Compound  Space group  Case  experimental value  Functional  Remark  Result
MgNiP  I4/mmm  -  -  PBEsol  -  bulk modulus B 115 GPa
AlSiO3  P-31m  -  -  PBEsol  -  elastic stiffness coefficient c13 73.41 GPa; elastic stiffness coefficient c33 239.7 GPa; elastic stiffness coefficient c44 58.95 GPa; Poisson's ratio from the Hill-averaged bulk and shear moduli 0.261; longitudinal sound speed in the polycrystalline material 9.327 km/s; shear sound speed (polycrystalline) 5.303 km/s
ZrMo2O8  Pmn21  -0.8% biaxial strain in the (001) plane  -  PBEsol  -  strain energy 0.835 meV per atom; mean in-plane stress σ∥ (positive = tensile) -0.926 GPa
tetragonal CeScSi  I4/mmm, no. 139  (001) biaxial strain, ε = -3%  -  SevenNet-0 (machine-learned potential)  -  lowest zone-center optical phonon frequency (negative if imaginary) 64.07 cm^-1
GeSi5  Imm2  -  -  GFN1-xTB (tight binding)  -  mean atomic volume 22.4 Å^3/atom
tetragonal La2PtCuN  P4/mmm, no. 123  -  -  r2SCAN  -  lowest zone-center optical phonon frequency (negative if imaginary) 31.13 cm^-1
tetragonal strontium disulfide  I4/mcm, no. 140  -  SrS2 (C2/c): band gap 2.47 eV (nanostructure, diffuse reflectance)  HSE06  -  theoretical electronic band gap 2.37 eV
trigonal VTaCSe2  P3m1, no. 156  -  -  rVV10  -  elastic stiffness coefficient c33 71.69 GPa; elastic stiffness coefficient c44 17.22 GPa; Poisson's ratio from the Hill-averaged bulk and shear moduli 0.242
Ca3N2  P-3m1  -2.4% biaxial strain in the (10-10) plane  unstrained Ca3N2 (α, anti-bixbyite, Ia-3): band gap 1.55 eV  evGW@r²SCAN  -  theoretical electronic band gap 3.11 eV
monoclinic Pb2CdSnSe4  P2/m, no. 10  -  -  r2SCAN  -  E_form -0.59 eV atom⁻¹
MnP-type tungsten phosphide  Pnma, no. 62  (001) biaxial strain, ε = +4.5%  -  PBEsol  without LO-TO splitting  highest optical phonon frequency at Γ 407 cm^-1
tetragonal Pd3Ag  I4/mmm, no. 139  -  -  HSE06  -  mean atomic volume 15.6 Å^3/atom
orthorhombic BeZnTe2  Pmn2_1, no. 31  ε_[001] = +1.2%, uniaxial  -  HSE06  -  theoretical minimum direct band gap 2.721 eV
LaPdAuAg  R3m  -  -  PBEsol  -  theoretical electronic band gap 0.00 eV
monoclinic WTiSiGe3  Cm, no. 8  -  -  PET-OMAD-S (machine-learned potential)  without LO-TO splitting  highest optical phonon frequency at Γ 307 cm^-1
trigonal Mg2EuAs2  P-3m1, no. 164  (0001) biaxial strain, ε = -1.5%  -  PBEsol  without LO-TO splitting  highest optical phonon frequency at Γ 286 cm^-1
CdSiN2  I-42d  at 15 GPa  -  PBEsol  -  static k value 10.0
HfZr2Zn3  P4/mmm  -  -  HSE06  without LO-TO splitting  highest optical phonon frequency at Γ 198 cm^-1
tetragonal Li2LaGaO4  I-42m, no. 121  in the Li2LaAlO4 lattice  -  HSEsol  -  theoretical electronic band gap 6.13 eV
B2 NiMn  Pm-3m  -  volume 13.23 Å³/atom (diffraction)  PBEsol  -  mean atomic volume 11.8 Å^3/atom
hexagonal NaBeP  P-6m2, no. 187  -  -  PBEsol  -  lowest zone-center optical phonon frequency (negative if imaginary) 148.9 cm^-1
trigonal Li2BaSe2  P-3m1, no. 164  -  -  PBEsol  -  E_form -1.55 eV atom⁻¹
LaAg3In2  Cmmm  -  -  HISS+SOC  -  DOS within ~0.2 eV of EF 0.374 states/eV per atom
tetragonal La2PdZnAs2O2  P-4m2, no. 115  ε_[100] = +0.8%, uniaxial  -  MACE-MPA-0 (machine-learned potential)  -  lowest zone-center optical phonon frequency (negative if imaginary) 54.53 cm^-1